DFT results

CdI2-type palladium ditelluride, [11̄00] axis strained uniaxially by +1%
functional: MACE-MPA-0 (machine-learned potential)
average volume per atom: 25.5 A^3/atom
lab value: unstrained PdTe2 (P-3m1): volume = 23.90 Å³/atom (113 K, diffraction)

Ga₄BAs₅ [R3m, #160]
functional: GFN1-xTB (tight binding)
average volume per atom: 21.8 A^3/atom

NbZrPb₂O₆ [P4mm, #99]
functional: DFT (PBEsol)
average volume per atom: 13.9 A^3/atom

antifluorite lithium oxide, -1% isotropic strain within the (111) plane
functional: rigid-ion Morse (force field)
average volume per atom: 8.1 A^3/atom
lab value: unstrained Li2O (Fm-3m): volume = 8.26 Å³/atom (diffraction)

Sr2RuNbO6 [P4/mmm], at 3 GPa
functional: DFT (PBEsol)
average volume per atom: 12.2 A^3/atom

alpha-molybdenum disilicide [I4/mmm, #139]
functional: DFT (PBEsol)
average volume per atom: 13.3 A^3/atom
lab value: volume = 13.42 Å³/atom (diffraction)

Ga4TeSe3 [P3m1], -0.5% uniaxial strain along [0001]
functional: SevenNet-0+D3(BJ) (machine-learned potential)
average volume per atom: 25.8 A^3/atom

ordered BaZr₀.₅Ti₀.₅O₃ [I4/mmm, #139]
functional: DFT (r2SCAN)
average volume per atom: 13.8 A^3/atom

Eu6Ag8Cu15 [Fm-3m]
functional: PBE+U
average volume per atom: 18.5 A^3/atom

Nb₃CN₂ [P3̄m1, #164]
functional: MACE-MPA-0 (machine-learned potential)
average volume per atom: 11.2 A^3/atom

W2MoSi6 [C222], +0.5% biaxial strain in the (001) plane
functional: DFT (PBE)
average volume per atom: 13.7 A^3/atom

GeZrSi₂O₈ [I4̄m2, #119]
functional: MACE-MPA-0 (machine-learned potential)
average volume per atom: 10.5 A^3/atom

SnGeS3Se [P1]
functional: rSCAN
average volume per atom: 27.5 A^3/atom

ordered Hf₀.₅Zr₀.₅NbO₄ [Pmm2, #25]
functional: PET-MAD-S 1.6 (machine-learned potential)
average volume per atom: 10.8 A^3/atom

Heusler InAg₂Li
functional: DFT (PBEsol)
average volume per atom: 17.2 A^3/atom
lab value: volume = 17.72 Å³/atom (diffraction)

ordered ZnS₀.₂₅Se₀.₅Te₀.₂₅ [Pm, #6]
functional: Stillinger-Weber (force field)
average volume per atom: 23.6 A^3/atom

HfTaC2 [R-3m]
functional: SevenNet-l3i5 (machine-learned potential)
average volume per atom: 11.8 A^3/atom

Au₂Pd₂Pt₃Ni [Fmm2, #42]
functional: DFT (PBE)
average volume per atom: 15.7 A^3/atom

InAg₂Ni [P3m1, #156], pressurized to 4 GPa
functional: PET-OMat-S (machine-learned potential)
average volume per atom: 16.8 A^3/atom

zinc-blende CdS [F-43m], +1.5% uniaxial strain along [111]
functional: revPBE+D3
average volume per atom: 24.7 A^3/atom
lab value: unstrained CdS (F-43m): volume = 24.81 Å³/atom (diffraction)

BiPtCa [P6̄m2, #187], pressurized to 2 GPa
functional: DFT (r2SCAN)
average volume per atom: 23.7 A^3/atom

HgTe (mercury telluride) [F4̄3m, #216], pressurized to 3 GPa
functional: Stillinger-Weber (force field)
average volume per atom: 31.6 A^3/atom
lab value: HgTe (F-43m) at ambient pressure: volume = 34.01 Å³/atom (diffraction)

CdCl₂ (cadmium chloride) [R3̄m, #166], +3% isotropic strain within the (0001) plane
functional: PBE+D4
average volume per atom: 25.8 A^3/atom
lab value: unstrained CdCl2 (R-3m): volume = 24.94 Å³/atom (diffraction)

CrPrC₂ [P4₁, #76]
functional: DFT (PBE)
average volume per atom: 14.2 A^3/atom

In₄GeO₈ [C2/m, #12]
functional: DFT (PBEsol)
average volume per atom: 13.3 A^3/atom

Ti₂SrGeO₆ [P4/mmm, #123], pressurized to 4 GPa
functional: PET-OMat-S (machine-learned potential)
average volume per atom: 11.8 A^3/atom

GeSi₂O₆ [C2, #5], [001] axis strained uniaxially by +2.4%
functional: DFT (LDA)
average volume per atom: 12.3 A^3/atom

Sn4PtSe10 [P-3m1]
functional: rev-vdW-DF2
average volume per atom: 24.9 A^3/atom

Mg₃Li [Fm3̄m, #225]
functional: AM05
average volume per atom: 21.4 A^3/atom

BAlSbAs [Pmc2₁, #26], ordering with Pm symmetry, 67% of pairs unlike
functional: PET-MAD-S 1.6 (machine-learned potential)
average volume per atom: 20.5 A^3/atom

ordered Mg₀.₂₅Cd₀.₂₅Zn₀.₅O [P3m1, #156], [11̄00] axis strained uniaxially by -3%
functional: CHGNet 0.3.0 (machine-learned potential)
average volume per atom: 13.4 A^3/atom

ordered RuGe₀.₂₅Si₀.₇₅ [R3, #146], +3.6% isotropic strain within the (112̄0) plane
functional: PET-MAD-S 1.6+D3(BJ) (machine-learned potential)
average volume per atom: 13.8 A^3/atom